Computed values

HSE06 hybrid DFT run on Ca2HgF6 (Immm) finished: theoretical smallest direct gap = 5.091 eV
HSE06 hybrid DFT run on Ag2InGaO4 (P-6m2) finished: theoretical smallest direct gap = 2.633 eV
vdW-DF-cx run on hexagonal caesium magnesium chloride finished: theoretical smallest direct gap = 5.419 eV [experimental value: band gap = 8.5 eV]
B3PW91 run on K2Tl3InBr6 (C2, #5), +1.5% biaxial strain in (001), no Poisson relaxation finished: theoretical smallest direct gap = 3.833 eV
rev-vdW-DF2 run on trigonal elemental selenium, at p = 4 GPa (remark: doubtful: the gap is so narrow that the bands may be crossed or inverted) finished: theoretical smallest direct gap = 0.143 eV [experimental value: Se (P3221) at ambient pressure: smallest direct gap = 1.95 eV (at an unstated temperature)]
HSE06 hybrid DFT run on chalcopyrite AgAlS2 (I-42d), +2.4% biaxial strain in the (110) plane, other dimensions held finished: theoretical smallest direct gap = 3.042 eV, energy relative to the unstrained cell = 10.88 meV/atom, mean in-plane stress, positive in tension = 3.275 GPa [experimental value: unstrained AgAlS2 (I-42d): band gap = 3.13 eV (single crystal, room-temperature gap)]
HSE06 hybrid DFT run on AlInGa2N2As2 (Pm, #6), biaxial ε∥ = +4.5%, (001) plane finished: theoretical smallest direct gap = 0.528 eV, energy relative to the unstrained cell = 44.09 meV/atom, mean in-plane stress, positive in tension = 8.687 GPa
HSE06 hybrid DFT run on RbK5P2 (P3m1, #156), biaxial ε∥ = -0.75%, (0001) plane finished: theoretical smallest direct gap = 0.873 eV, energy relative to the unstrained cell = 0.492 meV/atom, mean in-plane stress, positive in tension = -0.295 GPa
DD-r2SCANH run on lithium aluminum disulfide (P-3m1, #164) finished: theoretical smallest direct gap = 4.969 eV
B1WC run on CuHg2AlS4 (I-4) finished: theoretical smallest direct gap = 1.242 eV
rev-vdW-DF2 run on NaTlSeTe (I212121) finished: theoretical smallest direct gap = 0.615 eV
HSE06 hybrid DFT run on CsKH2I4 (I422, #97), at p = 0.5 GPa finished: theoretical smallest direct gap = 4.764 eV
WC run on Ga3Al3P5As (P3m1, #156) finished: theoretical smallest direct gap = 1.416 eV
HSE06@PBE run on cubic cesium cadmium trichloride (Pm-3m, #221), biaxial ε∥ = +1.5%, (001) plane finished: theoretical smallest direct gap = 3.519 eV [experimental value: unstrained CsCdCl3 (P63/mmc): optical gap = 4.75 eV (optical absorption)]
HSEsol run on CdSnS2 (C2/m, #12) finished: theoretical smallest direct gap = 0.982 eV
r2SCANh+SOC run on Cs3Li2I5 (Imm2, #44) finished: theoretical smallest direct gap = 4.702 eV
DD-r2SCANH run on H5NBr2 (Imm2, #44) finished: theoretical smallest direct gap = 7.528 eV
TPSSh run on MgZnO2 (I41/amd, #141), at p = 2.5 GPa finished: theoretical smallest direct gap = 4.242 eV [experimental value: MgZnO2 (alloy, P63mc): band gap = 4.5 eV (film)]
PBE0 run on Ga8PAs7 (R3m, #160) finished: theoretical smallest direct gap = 2.077 eV
BEEF-vdW run on thallium bismuth disulfide (R3m, #160), at the lattice parameters of TlBiSe2 finished: theoretical smallest direct gap = 1.186 eV [experimental value: unstrained TlBiS2 (R-3m): band gap = 0.4 eV]
HSE06 hybrid DFT run on Be2CdZn2S5 (R3m, #160), at p = 12 GPa finished: theoretical smallest direct gap = 3.401 eV
optB88-vdW run on zinc-blende ZnSe finished: theoretical smallest direct gap = 1.049 eV [experimental value: band gap = 2.67 eV (cubic, 300 K)]
HISS run on chalcopyrite cadmium silicon diarsenide, +2% biaxial strain in (100), no Poisson relaxation finished: theoretical smallest direct gap = 1.668 eV, energy relative to the unstrained cell = 9.395 meV/atom, mean in-plane stress, positive in tension = 3.053 GPa [experimental value: unstrained CdSiAs2 (I-42d): band gap = 1.6 eV]
r2SCANh run on Ca2HfS4 (I4/mmm, #139) finished: theoretical smallest direct gap = 1.550 eV, median energy of the optical transitions = 5.567 eV
GW (G0W0 from HSE06) run on Mg4SSe3 (Cm, #8) finished: theoretical smallest direct gap = 4.740 eV
r2SCAN meta-GGA run on Al7P5Sb2 (R3m, #160) finished: theoretical smallest direct gap = 1.134 eV
HSE06 hybrid DFT run on hawleyite (cadmium monosulfide), +0.75% uniaxial deformation along [111] finished: theoretical smallest direct gap = 2.106 eV [experimental value: unstrained CdS (zincblende, F-43m): band gap = 2.4 eV (300 K, direct)]
HSE06 hybrid DFT run on BaSiTe3 (P-1, #2) finished: theoretical smallest direct gap = 1.989 eV
r2SCAN-L run on Ba2WO5 (Pnma) finished: theoretical smallest direct gap = 3.053 eV [experimental value: band gap = 3.9 eV (powder, UV-vis diffuse reflectance)]
HSE06 hybrid DFT run on YCuTe2 (P3m1, #156) finished: theoretical smallest direct gap = 2.198 eV
HSEsol run on Ge5Si3 (R3m, #160), -1.2% uniaxial deformation along [11-20] finished: theoretical smallest direct gap = 1.367 eV, energy relative to the unstrained cell = 1.545 meV/atom, uniaxial stress, positive in tension = -1.955 GPa
MS2 run on wurtzite gallium monophosphide finished: theoretical smallest direct gap = 1.856 eV [experimental value: GaP (wurtzite, P63mc): band gap = 2.13 eV (nanostructure, 4 K)]